Compound	Symmetry	System	observed	Method	Remark	Result
C6H6N2O2Te	P-1	-	-	MACE-MPA-0+D3(BJ) (machine-learned potential)	-	bulk modulus K 17 GPa
Pd2 Si3 Zr1	I4/mmm	in the unit cell of ZrNi2Si3	-	optPBE-vdW	-	near-Fermi-level density of states (DOS, window half-width ≈ 0.4 eV) 0.316 states/eV per atom
C26H16Se2	P2_1/c	-	-	r2SCAN+D3(BJ)	-	directionally averaged hole effective mass (harmonic mean) 2.904 m_e
As1 Cu2 P1 Zr8	P4/m	under 10 GPa pressure	-	r2SCAN	-	atomic volume 18 Å³ per atom
Fr3 Lu2 S6 Y1	C2/m	under 4 GPa pressure	-	HSE06	-	computed energy gap 2.8 eV
Ca2HfNb3Ir4	C222	-	-	OFR2	-	near-Fermi-level density of states (DOS, window half-width ≈ 0.2 eV) 0.391 states/eV per atom
Mo1 Pt2 S6	C2/m	-	-	r2SCAN+rVV10	-	crystal density 6.567 g/cc; mean NN distance 2.399 Å; lattice parameter along the a axis 18.51 Å; unit-cell edge length b 3.482 Å; unit-cell parameter c 5.324 Å; β angle of the conventional unit cell 90.11 deg
CuInSbS4	Imma	-	-	SevenNet-0 (machine-learned potential)	-	enthalpy of formation -0.3 eV per atom
Mg2Al2MnS6	C2/m	-	-	MACE-MPA-0 (machine-learned potential)	without LO-TO splitting	highest optical phonon frequency at Γ 367 1/cm
Ni2 Sc1 Y5 Zn4	C2/m	-	-	MS-PBEl	-	near-Fermi-level density of states (DOS, window half-width ≈ 0.4 eV) 0.663 states/eV per atom
Al1 Ni2 Ta1	P4/mmm	-	Al1 Ni2 Ta1 (Heusler, Fm-3m): band gap = 0 eV (a metal, no gap)	optB86b-vdW	-	computed energy gap 0.0 eV
C1 O3 Pb1	R32	-	C1 O3 Pb1 (Pnma): volume = 13.54 Å³/atom (diffraction)	vdW-DF-cx	-	atomic volume 15 Å³ per atom